Simulation summary

DFT-r2SCAN gives Ca8MgN4 in I4/m a logarithmic volume derivative of the magnetic moment of 1.25 and a bulk modulus of 48.9 GPa.
r²SCAN+rVV10 predicts that Rb4FeS4 in P42/nmc has a Curie temperature of 26 K, a mean-field transition temperature TMF of 37 K, a Curie–Weiss temperature of 37 K, an energy width of the spin-wave spectrum of 13 meV, a spin wave stiffness D of 35 meV Å² and an exchange stiffness of 0.20 pJ/m.
DFT-r2SCAN predicts that La2Rh3IrGe4 in P-4m2 has an imaginary part of the interband dielectric function at 0.5 eV of 54, an imaginary part of the interband dielectric function at 0.75 eV of 47, an imaginary part of the interband dielectric function at 1 eV of 43, an imaginary part of the interband dielectric function at 1.25 eV of 28, an imaginary part of the interband dielectric function at 1.5 eV of 18 and an imaginary part of the interband dielectric function at 2 eV of 13.
r²SCAN+rVV10 predicts that ordered CsI0.25Br0.75 in Cmmm has a VB1–VB2 splitting of 0.02 eV.
DFT-r2SCAN predicts that La4CuAl3O12 in Im-3m has an average electron effective mass of 8.50 m0.
DFT-r2SCAN gives Na2TcCl2F4 in C2/m an opposite-spin valence band edge below the VBM of 0.86 eV and an E_CBM(opposite spin) − E_CBM of 0.58 eV.
DFT-r2SCAN predicts that TiNi3Pt4 in I4/mmm has a magnetization of 0.31 T and a P(EF) of -61 %.
r²SCAN+rVV10 predicts that CsPtNpS3 in Cmcm has a Pt 5d PDOS at EF (states/eV/Pt atom) of 0.55, a Np 6d PDOS at EF (states/eV/Np atom) of 0.077, a Np 5f PDOS at EF (states/eV/Np atom) of 0.49 and a S 3p PDOS at EF (states/eV/S atom) of 0.21.
r²SCAN+rVV10 predicts that C14H10F2N2 in P21/c has an elastic constant C44 of 9.5 GPa, an elastic constant C55 of 5.7 GPa, an elastic constant C66 of 4.5 GPa, an elastic constant C15 of -0.3 GPa, an elastic constant C25 of 6.2 GPa and an elastic constant C35 of 1.3 GPa.
DFT-r2SCAN gives BaRhOF4 in Pbcm an average volume of barium atoms by Bader partitioning of 23.1 Å3, an average volume of rhodium atoms by Bader partitioning of 10.7 Å3, an average volume of oxygen atoms by Bader partitioning of 11.9 Å3 and an average volume of fluorine atoms by Bader partitioning of 13.2 Å3.
r²SCAN+rVV10 gives SrAg2NpBr8 in P-1 a formation enthalpy of -1.39 eV atom⁻¹.
DFT-r2SCAN predicts that Pd4Cu3Zn2 in P-3m1 has a real permittivity ε′ at 633 nm of -11 and an ε″(633 nm) of 15.
DFT-r2SCAN gives keatite SiO2 a silicon 3p occupation number per atom of 0.9, a DOS-weighted average of E − E_VBM over occupied Si 3p states of -4.57 eV, an oxygen 2p occupation number per atom of 5.2 and a DOS-weighted average of E − E_VBM over occupied O 2p states of -2.68 eV.
r²SCAN+rVV10 predicts that Sr2In3Bi2 in C2/m has a bulk modulus B of 36 GPa.
r²SCAN+rVV10 gives EuAl2Br8 in P2/c a 300 K effective density of valence-band states NV of 5.9e+21 cm⁻³ and a ΔE to next VB (same spin) of 0.00 eV.
r²SCAN+rVV10 gives HgInUCl6 in P-31c a highest spin moment in any atom-centred sphere of 1.15 μ_B.
DFT-r2SCAN predicts that Nb2RuGa3 in P63/mmc has a λ_dip (reflectance) of 460 nm and a dip reflectance of 49 %.
DFT-r2SCAN predicts that Y2Pd3Au3 in R32 has an imaginary part of the interband dielectric function at 0.5 eV of 38, an imaginary part of the interband dielectric function at 0.75 eV of 31, an imaginary part of the interband dielectric function at 1 eV of 12, an imaginary part of the interband dielectric function at 1.25 eV of 13, an imaginary part of the interband dielectric function at 1.5 eV of 14 and an imaginary part of the interband dielectric function at 2 eV of 19.
DFT-r2SCAN gives WRhB in Cmcm a calculated energy gap of 0.00 eV.
DFT-r2SCAN gives Sr3Al2Si2 in Immm an average volume per atom of 28.0 Å³ per atom. Experiment gives it a volume of 26.64 Å³/atom (diffraction).
DFT-r2SCAN predicts that YbAg2Se2 in P-3m1 has an occupied Se 4p band center relative to the Fermi level of -4.42 eV.
r²SCAN+rVV10 predicts that BaCuPuSe4 in P21/m has a net magnetic moment μ of 0.62 μ_B/atom.
DFT-r2SCAN predicts that NiPt in Cm has an average volume per atom of 13.2 Å³ per atom.
DFT-r2SCAN gives ScNiGa3 in Pnma a volume-normalized absorption cross section of a small nanosphere in water (400–700 nm) of 12 μm²/μm³ and a volume-normalized absorption cross section of a small nanosphere in water (700–1350 nm) of 5.4 μm²/μm³.
DFT-r2SCAN predicts that Sc3Ir2Si4 in C2/m has a plasma energy of 2.82 eV, a Fermi velocity vF (rms) of 3.26 ×10⁵ m/s, a bulk resistivity × electron mean free path of 21.8 ×10⁻¹⁶ Ω m², a minimum plasma frequency of 1.95 eV, a plasma frequency along the direction where it is highest of 3.29 eV and a resistivity–mean free path product along the best axis of 17.5 ×10⁻¹⁶ Ω m².
DFT-r2SCAN gives La2CuAu in P21/m a real permittivity ε′ at 633 nm of -9.4 and an ε″(633 nm) of 12.
DFT-HSE06 predicts that Cs2Cu(SeO4)2·4H2O in P21/c has a calculated Eg (direct) of 4.81 eV.
r²SCAN+rVV10 predicts that NaBaIF2 in P4mm has a basal-plane hole effective mass of 1.1 m0.
r²SCAN+U+rVV10 gives NaCaCrCl6 in P-31c an average electron effective mass of 15.00 m0.
DFT-HSE06 gives K4As3 in Cmcm a highest As on-site moment magnitude within atom-centered spheres of 0.14 μ_B.
DFT-r2SCAN predicts that YScCu2 in P4/mmm has a L* (CIELAB colour) of 71, a CIELAB a* (+ red, − green) of -4, a CIELAB yellow-blue coordinate b* of 10 and a chroma C* of 11.
r²SCAN+rVV10 predicts that C10H8N2O8 in P21/c has an a-axis electron effective mass of 0.81 m0, an electron effective mass along [010] of 2.1 m0 and an effective mass of electrons along the ab-plane normal of 5.2 m0.